First-principles data

Crystal & Space group & Case & Theory & Remark & Result & lab value \\
\hline
monoclinic As2Te3 & - & +1% uniaxial strain along [001] & r2SCAN+D3(BJ) & - & a-axis length 14.54 Å; b-axis lattice constant 4.009 Å; unit cell dimension c 10.05 Å; calculated density 6.061 g/cc; mean nearest-neighbour (NN) spacing 2.704 Å; minimum first-shell distance around As 2.641 Å & As2Te3 (C2/m): a = 14.4 Å (300 K, on the paper's own axes); unstrained As2Te3 (monoclinic, C2/m): density = 6 g/cm³ (single crystal, 293 K) \\
ZnCd3Mg2S6 & #10 & - & DFT (r2SCAN) & - & a-axis length 6.568 Å; b-axis lattice constant 3.779 Å; unit cell dimension c 9.296 Å; calculated density 4.633 g/cc; mean nearest-neighbour (NN) spacing 2.543 Å; lattice angle β of the conventional cell 90.48 deg & - \\
Ag2GeS2Te & #44 & - & hybrid DFT (HSE06) & - & a-axis length 4.129 Å; b-axis lattice constant 12.05 Å; unit cell dimension c 6.145 Å; calculated density 5.213 g/cc; mean nearest-neighbour (NN) spacing 2.388 Å; minimum first-shell distance around Te 2.658 Å & - \\
Mn2Ti & #227 & spins tetrahedral & DFT (PBEsol) & - & a-axis length 6.632 Å; calculated density 7.184 g/cc; mean nearest-neighbour (NN) spacing 2.480 Å & - \\
Al2NiSc & #63 & +1.2% uniaxial strain along [100] & DFT (r2SCAN) & - & a-axis length 4.034 Å; b-axis lattice constant 9.494 Å; unit cell dimension c 6.616 Å; calculated density 4.131 g/cc; mean nearest-neighbour (NN) spacing 2.461 Å; minimum first-shell distance around Ni 2.410 Å & - \\
Ni2La2O5 & #15 & at 2 GPa & DFT (r2SCAN) & - & a-axis length 7.803 Å; b-axis lattice constant 7.720 Å; unit cell dimension c 7.447 Å; calculated density 7.053 g/cc; mean nearest-neighbour (NN) spacing 1.988 Å; minimum first-shell distance around La 2.384 Å & - \\
Ac2SiI2 & #164 & +1% biaxial strain in the (0001) plane & rev-vdW-DF2 & - & a-axis length 4.671 Å; unit cell dimension c 10.91 Å; calculated density 5.930 g/cc; mean nearest-neighbour (NN) spacing 3.282 Å; minimum first-shell distance around Ac 3.192 Å; distance from Ac to its farthest first-shell neighbor 3.417 Å & - \\
Cu2Pt3Rh2 & #160 & at 16 GPa & DFT (r2SCAN) & - & a-axis length 2.671 Å; unit cell dimension c 44.80 Å; calculated density 16.52 g/cc; mean nearest-neighbour (NN) spacing 2.568 Å; minimum first-shell distance around Rh 2.542 Å; distance from Rh to its farthest first-shell neighbor 2.700 Å & - \\
Mo3NbHf2 & #166 & +2% biaxial strain in the (0001) plane & DFT (r2SCAN) & - & a-axis length 5.458 Å; unit cell dimension c 13.09 Å; calculated density 10.88 g/cc; mean nearest-neighbour (NN) spacing 2.845 Å; minimum first-shell distance around Nb 2.691 Å; distance from Nb to its farthest first-shell neighbor 2.691 Å & - \\
AlBNP & C2/m & - & r2SCAN+rVV10 & - & a-axis length 12.46 Å; b-axis lattice constant 3.215 Å; unit cell dimension c 5.579 Å; calculated density 2.707 g/cc; mean nearest-neighbour (NN) spacing 1.669 Å; lattice angle β of the conventional cell 114.7 deg & - \\
C4H5N3O5 & #2 & +0.75% biaxial strain in the (001) plane & HSE06+D3 & - & a-axis length 6.242 Å; b-axis lattice constant 6.966 Å; unit cell dimension c 8.198 Å; calculated density 1.764 g/cc; mean nearest-neighbour (NN) spacing 1.136 Å; minimum first-shell distance around O 0.971 Å & C4H5N3O5 (P-1): a = 6.302, b = 6.923, c = 8.233 Å (single crystal, 170 K, single-crystal X-ray diffraction, on the paper's own axes) \\
VGe2 & #70 & - & DFT (r2SCAN) & - & a-axis length 4.788 Å; b-axis lattice constant 8.482 Å; unit cell dimension c 8.576 Å; calculated density 7.484 g/cc; mean nearest-neighbour (NN) spacing 2.549 Å; shortest V–X distance (X any atom) 2.561 Å & - \\
ordered In0.875Al0.125Sb & #25 & -4.5% uniaxial strain along [001] & DFT (r2SCAN) & doubtful: the cells may differ in a second way, such as a distortion that only some of them made, so their differences needn't come from the stated change & a-axis length 5.951 Å; b-axis lattice constant 5.952 Å; calculated density 6.880 g/cc; mean nearest-neighbour (NN) spacing 2.931 Å; minimum first-shell distance around In 2.954 Å; distance from In to its farthest first-shell neighbor 3.923 Å & - \\
CoNi2Ga & P4/mmm & -3% biaxial strain in the (001) plane & DFT (r2SCAN) & - & a-axis length 3.501 Å; unit cell dimension c 3.605 Å; calculated density 9.248 g/cc; mean nearest-neighbour (NN) spacing 2.475 Å; minimum first-shell distance around Co 2.475 Å; distance from Co to its farthest first-shell neighbor 2.512 Å & - \\
MnK2S2 & #72 & - & DFT (r2SCAN) & - & a-axis length 6.864 Å; b-axis lattice constant 12.67 Å; unit cell dimension c 6.273 Å; calculated density 2.402 g/cc; mean nearest-neighbour (NN) spacing 2.732 Å; minimum first-shell distance around S 2.440 Å & a = 6.932, b = 12.636, c = 6.179 Å (diffraction, on the paper's own axes) \\
Ga2GeN & #194 & at 6 GPa & DFT (r2SCAN) & - & a-axis length 3.113 Å; unit cell dimension c 12.58 Å; calculated density 7.108 g/cc; mean nearest-neighbour (NN) spacing 2.282 Å; minimum first-shell distance around N 2.159 Å; distance from N to its farthest first-shell neighbor 2.159 Å & - \\